Simulation summary

With DFT-LDA, we obtain for BaGa3Al [I4mm] an average volume per atom of 21 Å3/atom. With hybrid DFT (HSE06), we obtain for ZrTa2C [Cmmm] an average volume per atom of 16 Å3/atom. Calculations on the Mg-Rh-Cu compound MgRhCu2 [I4/mmm, #139] with DFT (r2SCAN) yield a calculated density of 7.894 g/cm3, a mean nearest-neighbor separation of 2.641 Å, a lattice parameter a of 3.841 Å, a length of lattice vector c of 7.250 Å and an average Rh-site bond length (12 nearest neighbors) of 2.666 Å. With DFT (PBEsol), we obtain for SbRuF6 [R-3, #148] an elastic stiffness c13 of 18.46 GPa, an elastic stiffness c33 of 50.48 GPa, an elastic stiffness c44 of 33.79 GPa, a largest local spin magnetic moment μ_spin of 0.677 Bohr magnetons, a Poisson's ratio (Voigt–Reuss–Hill average) of 0.118 and a v_L (polycrystal) of 2.845 km/s. Measurements on AlTaO4 (C2/m) find a volume of 11.73 Å³/atom (diffraction). Calculations on aluminum tantalum oxide (AlTaO4) [Cmmm, #65] with DFT-LDA yield an average volume per atom of 10 Å3/atom. Calculations on ordered CsCdBr0.5Cl2.5 [Cm, #8] with DFT (r2SCAN) yield a calculated band gap E_g of 3.7 eV. Calculations on wurtzite GaN [P63mc, #186] (-1.2% uniaxial strain along [1-100]) with GFN1-xTB (tight binding) yield an energy difference ΔE with respect to the unstrained lattice of 0.855 meV atom⁻¹ and an axial stress under uniaxial loading (tensile positive) of -1.766 GPa. With DFT (PBEsol), we obtain for PbLi2GeSeS3 [Cm, #8] an average volume per atom of 21 Å3/atom.